formula, space group, case, functional, remark, result, lab value
NbMoS2Se2, -, sheet, PBEsol, -, density of states within about 0.2 eV of the Fermi energy 0.547 states/eV per atom, -
TaNb5Bi6, Cm, -, PET-MAD-S 1.6 (machine-learned potential), -, V/N 23.0 Å^3/atom, -
rhombohedral perovskite potassium niobate, -, -, PBEsol, -, V/N 12.8 Å^3/atom, KNbO3 (P4mm): volume = 12.98 Å³/atom (diffraction)
BaSrHf2O6, P4/mmm, +1.2% uniaxial strain along [001], PBEsol, -, average electron effective mass 0.46 mₑ, -
IrRh2Sn, I4/mmm, +1.2% uniaxial strain along [001], MS2, -, density of states within about 0.2 eV of the Fermi energy 1.089 states/eV per atom; mean carrier speed at the Fermi energy 2.384 10⁵ m/s, -
HfSiO4, P-4m2, -, r²SCAN, -, heat of formation -2.90 eV atom⁻¹, "HfSiO4 (I41/amd): formation enthalpy = -2050 kJ/mol (powder, 298 K, drop solution calorimetry)"
ordered Sn0.75Ge0.25O2, Immm, -, PBEsol, doubtful: it includes the strain energy of another functional's geometry, relative energy vs. Pmm2 ordering -7.637 meV atom⁻¹, -
rock-salt TiN, Fm-3m, -, r²SCAN, -, V/N 9.5 Å^3/atom, volume = 9.51 Å³/atom (diffraction)